Calculated properties

| Crystal | Space group | System | Functional | Remark | Result | measured |
|---|---|---|---|---|---|---|
| Zr10Cu4InGa intermetallic | Cmmm | - | r²SCAN | - | cell length a 6.125 Å; unit-cell edge length b 16.46 Å; lattice constant c 6.122 Å; theoretical density 7.268 g/cm3; mean nearest-neighbour distance 2.879 Å; shortest Ga–neighbor distance in the first coordination shell 3.061 Å | - |
| ytterbium chloride (YbCl2) | P-3m1 | - | HSE06+D3 | - | volume per atom 27.4 Å³ per atom | YbCl2 (Pbca): volume = 25.61 Å³/atom (diffraction) |
| ScNi4Zn intermetallic | F-43m | - | MACE-MPA-0 (machine-learned potential) | - | enthalpy of formation -0.40 eV atom⁻¹ | - |
| Mg4PdAg2 intermetallic | R-3m | - | r²SCAN | - | electronic density of states near the Fermi level (within about 0.2 eV) 0.337 states/eV per atom; Voigt–Reuss–Hill shear modulus 29.02 GPa; modulus of elasticity (Hill average) 75.57 GPa; elastic modulus C11 105.8 GPa; elastic modulus C12 49.23 GPa; elastic modulus C13 41.26 GPa | - |
| lanthanum gold oxide (LaAuO2) | Pnnm | +1.5% (010) biaxial strain | optB88-vdW | doubtful | orientationally averaged effective hole mass (harmonic average) 1.053 m_e | - |
| MgScRhPt intermetallic | F-43m | - | HSE | - | bulk elastic modulus 143 GPa | - |
| palladium gold telluride (Pd2AuTe6) | P-31m | - | LDA | - | electronic density of states near the Fermi level (within about 0.2 eV) 0.498 states/eV per atom | - |
| MgHfPt4Ga2 | Amm2 | - | GGA-PBEsol | - | enthalpy of formation -0.83 eV atom⁻¹ | - |